{"formula": "RbNaLiTlF₆", "sg": "P2₁", "xc": "HSE", "calculated band gap [eV]": 5.12}
{"formula": "Ba₃PbBi₄O₁₂", "sg": "P1", "xc": "r²SCAN", "E_form [eV per atom]": -1.78}
{"formula": "NaW₂O₄F₅", "sg": "P1", "xc": "r2SCAN+rVV10", "rigidity modulus [GPa]": 10, "Young's modulus (Y) [GPa]": 26}
{"formula": "HgW₂SeS₃", "sg": "P2/m", "xc": "HSE", "calculated lowest direct bandgap [eV]": 0.61, "calculated band-gap energy (incl. SOC) [eV]": 0.37}
{"formula": "Sc5Sb2Te2", "sg": "Cmce", "xc": "r2SCAN+rVV10", "compression modulus [GPa]": 74}
{"formula": "cubic GaN", "xc": "r2SCANh", "E_form [eV per atom]": -0.67, "expt.": "GaN (P63mc): formation enthalpy -100 kJ/mol, or -0.54 eV/atom"}
{"formula": "Mn₉Al", "sg": "R-3m", "xc": "r²SCAN", "density ρ [g/cm^3]": 5.86, "energy relative to competing phases [meV per atom]": 8, "atomisation energy per atom [eV per atom]": 3.33, "DOS at the Fermi level [per eV per atom]": 0.69}
{"formula": "Cu₅Sc₃In₂O₁₀", "sg": "C222₁", "xc": "DD-r2SCANH with spin-orbit coupling", "calculated band gap [eV]": 3.48}
{"formula": "Co₇Al₂₂O₄₀", "sg": "C2", "xc": "r²SCAN", "density ρ [g/cm^3]": 4.17, "energy relative to competing phases [meV per atom]": 28, "atomisation energy per atom [eV per atom]": 6.13}
{"formula": "NaLi6V8B18F2", "sg": "P3m1", "xc": "r²SCAN", "calculated band gap [eV]": 0.00}
{"formula": "ramsdellite MnO2", "sg": "Pnma", "xc": "r2SCAN+rVV10", "compression modulus [GPa]": 157, "expt.": "MnO2 (pyrolusite, P42/mnm): bulk modulus 260 GPa (isothermal)"}
{"formula": "sanbornite (BaSi₂O₅)", "xc": "G0W0@r2SCAN", "one-shot GW band gap [eV]": 8.06}
{"formula": "Co₁₈Ni₁₄IrCu₁₁", "sg": "R3m", "xc": "r²SCAN", "density ρ [g/cm^3]": 9.60, "DOS at the Fermi level [per eV per atom]": 0.64}
{"formula": "LuTa₃Re₃Os", "sg": "R-3m", "case": "(10-11)-oriented surface", "xc": "r²SCAN", "γ_surf [J/m²]": 2.99}
{"formula": "Zn₅Ga₁₆Ge₃As₂₄", "sg": "P2", "case": "(0 0 1)-oriented surface", "xc": "r²SCAN", "γ_surf [J/m²]": 0.69}
{"formula": "Sc6Hf2N7", "sg": "P-3m1", "xc": "r²SCAN", "E_form [eV per atom]": -2.02}
{"formula": "tetragonal LaOF", "sg": "P4/nmm", "xc": "PBEsol ΔSCF, scaled to measurement", "est. first 4f-to-5d transition energy of Ce(III) in absorption [eV]": 3.62}
{"formula": "Co₅Au₂Al₆", "sg": "R-3m", "xc": "r²SCAN", "E_form [eV per atom]": -0.42}
{"formula": "AlSF", "sg": "P4₂/mmc", "case": "(1 1 0)-oriented surface", "xc": "GGA-PBEsol", "γ_surf [J/m²]": 0.81}
{"formula": "Sc₅Hf₃", "sg": "P-6m2", "case": "(0001)-oriented surface", "xc": "r²SCAN", "remark": "on the ScHf3 side of (0001), C next to Hf and Sc, H to Hf", "activation barrier Ea for dissociative adsorption of CH₄(g) calculated with the r2SCAN functional [eV]": 0.33, "TS energy for CH₄ bond scission calculated with the r2SCAN meta-GGA [eV]": 0.33, "E_ads(dissociated CH₄, adjacent fragments, r2SCAN) [eV]": -1.53}
{"formula": "Bi2PtO4", "sg": "Cmce", "xc": "r2SCAN+D4", "compression modulus [GPa]": 45}
{"formula": "zinc blende MgSe", "sg": "F-43m", "xc": "r2SCAN+rVV10", "E_form [eV per atom]": -1.45, "expt.": "MgSe (phase not stated): formation enthalpy -65.2 kcal/mol (298 K)"}
{"formula": "GeSi₂C₃", "sg": "Cmc2₁", "xc": "r²SCAN", "density ρ [g/cm^3]": 4.21, "energy relative to competing phases [meV per atom]": 126, "atomisation energy per atom [eV per atom]": 6.08}
{"formula": "Ga₄Hf₃O₁₂", "sg": "C2/m", "xc": "derived from a search for surface states (r2SCAN)", "remark": "may differ on a face or cut of like energy", "semilocal Eg(surface)/Eg(bulk) [%]": 79}